PBEsol predicts that Rb2GeBr4 in I4/mmm (on the lattice of Cs2GeBr4) has a calculated direct gap E$_{g}$,dir of 1.134 eV. LDA predicts that triclinic TeBr in P$\bar{1}$, #2 has a calculated direct gap E$_{g}$,dir of 0.836 eV. HSE06 gives rhombohedral LiLuS$_{2}$ in R$\bar{3}$m, #166 (biaxial ε$_{∥}$ = -1.5%, (0001) plane) a calculated direct gap E$_{g}$,dir of 4.181 eV, a hole effective mass (harmonic mean over directions) of 0.591 mₑ, an elastic strain energy of 4.172 meV atom⁻¹ and an average of the two in-plane principal stresses (tension taken as positive) of -2.341 GPa. HSE06 gives monoclinic Rb$_{2}$K$_{2}$AgAuP$_{2}$ in Pm, #6 (biaxial ε$_{∥}$ = -0.75%, (010) plane) a calculated direct gap E$_{g}$,dir of 1.702 eV, an elastic strain energy of 0.499 meV atom⁻¹ and an average of the two in-plane principal stresses (tension taken as positive) of -0.337 GPa. rVV10 gives monoclinic chloroaniline in P2$_{1}$/m, #11 a calculated direct gap E$_{g}$,dir of 3.732 eV. M06-SX predicts that epsilon-FeSi in P213 (+3% uniaxial strain along [110]) has a calculated direct gap E$_{g}$,dir of 2.080 eV. When unstrained FeSi (cubic FeSi (B20), P213) is measured, the smallest direct gap is 0.07 eV (single crystal, 7 K, spectroscopic ellipsometry). evGW@r²SCAN gives tetragonal sodium thioarsenate in I$\bar{4}$2m, #121 a calculated direct gap E$_{g}$,dir of 5.524 eV. optB88-vdW gives monoclinic Cs$_{4}$Li$_{3}$AgTi$_{2}$Te$_{8}$ in C2, #5 ((001) in-plane biaxial strain of +2%, no out-of-plane cell relaxation) a calculated direct gap E$_{g}$,dir of 1.423 eV. rVV10 predicts that monoclinic AgAlPbS$_{4}$ in C2, #5 (remark: doubtful: the gap is so narrow that the bands may be crossed or inverted) has a calculated direct gap E$_{g}$,dir of 0.142 eV. HSE06 gives stannite copper zinc germanium sulfide a calculated direct gap E$_{g}$,dir of 1.767 eV and an optical transition energy (median) of 6.861 eV. Experimentally, it has a band gap of 2.25 eV (stannite, 300 K, direct). HSE06+D3 predicts that C6H10Cl4N4Pt in P-1 (at 0.5 GPa) has a calculated direct gap E$_{g}$,dir of 3.997 eV. r2SCAN predicts that orthorhombic InAlS$_{2}$Se in Cmc2$_{1}$, #36 (biaxial ε$_{∥}$ = -1.5%, (010) plane) has a calculated direct gap E$_{g}$,dir of 2.440 eV. HSE06+D3(BJ) gives monoclinic Li$_{2}$N$_{2}$C$_{2}$SO in Pm, #6 a calculated direct gap E$_{g}$,dir of 5.649 eV. r²SCAN-L gives high-temperature barium metasilicate (biaxial ε$_{∥}$ = +2.4%, (001) plane) a calculated direct gap E$_{g}$,dir of 4.958 eV. evGW0@PBEsol predicts that B8P6SbAs in Amm2 (-3.6% uniaxial strain along [001], other dimensions held) has a calculated direct gap E$_{g}$,dir of 1.281 eV. HSE06 gives trigonal YLuN$_{2}$ in P$\bar{3}$m1, #164 (pressure: 12 GPa) a calculated direct gap E$_{g}$,dir of 1.382 eV and an optical transition energy (median) of 4.739 eV.